DFT results

Q: What does DFT-HSE06 give for CsGeO6I (space group No. 149)?
A: The calculated energy band gap is 4.67 eV.

Q: What does DFT-HSE06 give for BiCuS2 (space group No. 166)?
A: The calculated energy band gap is 1.57 eV.
Experiment gives BiCuS2 (Pnma) a band gap of 1.65 eV.

Task: estimate the DFT (LDA) result for CoSnCl5F (space group P1).
Answer: calculated energy band gap 0.00 eV

Task: estimate the HISS result for α-gallium mononitride (+4.5% [11-20]/[1-100] shear strain).
Answer: calculated energy band gap 3.91 eV
Experiment gives unstrained GaN (wurtzite, P63mc) a band gap of 3.4 eV (optical).

Task: estimate the DFT-r2SCAN result for Mg5SSe4 (space group No. 71) (at a pressure of 2 GPa).
Answer: calculated energy band gap 2.52 eV

Q: What does DFT-r2SCAN give for Zn3TeO2 (space group No. 36)?
A: The calculated energy band gap is 0.96 eV.

Q: What does HISS give for ZnCdGe (space group No. 63)?
A: The calculated energy band gap is 0.00 eV.

Task: estimate the rev-vdW-DF2 result for Mo6WCo (space group No. 12) (remark: not the ground state).
Answer: calculated energy band gap 0.00 eV

Task: estimate the DFT-PBEsol result for Ga6P2As3Sb (space group No. 156).
Answer: calculated energy band gap 0.00 eV

Task: estimate the DFT-HSE06 result for Ca3BaSe4 (space group No. 123) (at a pressure of 4 GPa).
Answer: calculated energy band gap 2.67 eV

Task: estimate the r2SCAN+rVV10 result for Sb2Te (space group No. 129).
Answer: calculated energy band gap 0.00 eV

Q: What does WC give for Zn3Pt2Sc (space group No. 191) (biaxially strained by +1% in the (0001) plane)?
A: The calculated energy band gap is 0.00 eV.